Simulation summary

1. ordered Mg<sub>0.5</sub>Cd<sub>0.5</sub>SiP<sub>2</sub> (space group I-4), +1.2% isotropic strain within the (001) plane: DFT (LDA) calculated band gap 1.20 eV
2. SnSi7 (space group P-4m2), on the lattice of GeSi7: HSE12 calculated band gap 0.87 eV
3. BeCuSn2As4 (space group I-42m): DFT (r2SCAN) calculated band gap 0.00 eV
4. β-silicon nitride (space group P6<sub>3</sub>/m), +3.38% [0001]/[11-20] shear strain: N12-SX calculated band gap 6.08 eV; vs measured: unstrained Si3N4 (amorphous): band gap = 5.0 eV (298 K)
5. ScRhNiZn (space group F-43m): HSEsol calculated band gap 0.00 eV
6. InN (space group F-43m), -2.4% biaxial strain in the (001) plane: vdW-DF3-opt1 calculated band gap 0.00 eV; vs measured: unstrained InN (zincblende, F-43m): band gap = 0.61 eV (direct)
7. SrGa<sub>4</sub>O<sub>7</sub> (space group C2/c), uniaxial strain ε = +0.75% along [010]: hybrid DFT (HSE06) calculated band gap 4.35 eV
8. SrPdSb (space group P6<sub>3</sub>/mmc): r2SCAN+rVV10 calculated band gap 0.00 eV
9. indium vanadate (space group F-43m): hybrid DFT (HSE06) calculated band gap 5.48 eV
10. CaLu<sub>2</sub>SbN (space group P4/mmm): hybrid DFT (HSE06) calculated band gap 0.00 eV
11. Ta2VCo2Mo (space group C2/m): r2SCAN+rVV10 calculated band gap 0.00 eV
12. Ga<sub>2</sub>SeTe<sub>2</sub> (space group Cc), -0.5% isotropic strain within the (010) plane: evGW0@r2SCAN calculated band gap 2.28 eV; vs measured: unstrained Ga2SeTe2 (defect zincblende with ordered vacancy planes, F-43m): band gap = 1.22 eV (optical transmission and reflectance)
13. hexagonal zinc telluride (space group P6<sub>3</sub>mc), +1.5% isotropic strain within the (10-10) plane: hybrid DFT (HSE06) calculated band gap 2.06 eV; vs measured: ZnTe (P63mc): band gap = 2.3 eV (nanostructure, micro-photoluminescence of single nanowires at room temperature)
14. InS (space group R3m), -3.6% biaxial strain in the (0001) plane, other dimensions held: r2SCAN+D3(BJ) calculated band gap 1.80 eV; vs measured: unstrained InS (Pnnm): band gap = 1.9 eV (single crystal, 300 K, optical measurements)
15. zincblende boron phosphide (space group F-43m), uniaxial strain ε = -1.2% along [001]: r2SCANh calculated band gap 1.72 eV; vs measured: unstrained BP (F-43m): band gap = 2.0 eV (298 K)
16. YSc5WO12 (space group P1), +2% biaxial strain in the (001) plane: r2SCAN+SOC calculated band gap 3.50 eV